Calculated properties

| crystal | symmetry | experiment | theory | remark | result |
|---|---|---|---|---|---|
| rutile SnO₂ | No. 136 | - | B3LYP | - | maximum Gamma-point phonon wavenumber with the LO-TO correction 748 cm⁻¹ |
| CsCl-type TlCl | - | volume 29.68 Å³/atom (diffraction) | r2SCAN0 | - | mean atomic volume 28.3 Å^3/atom |
| monoclinic Bi₂MoO₆ | No. 14 | - | RPBE | it relaxed far from the starting structure | cell parameter a 18.905 Å; unit cell dimension b 25.197 Å; length of lattice vector c 6.123 Å; ∠(a, c) 81.24 deg |
| pseudo-hollandite TlCr₅Se₈ | - | - | HSEsol | - | calculated bandgap 0.86 eV |
| cubic ZrW₂O₈ | No. 198 | - | SCAN | - | ΔHf -2.65 eV/atom |
| rhombohedral Bi₂Se₃ | - | volume 28.38 Å³/atom (diffraction) | B3LYP | it relaxed far from the starting structure | mean atomic volume 44.8 Å^3/atom |
| La2Ti2O7 | P21 | - | revPBE+D3 | - | electronic contribution to the dielectric constant 5.60 |
| monoclinic SrGa₂O₄ | No. 14 | - | r2SCAN+D4 | - | ΔHf -2.49 eV/atom |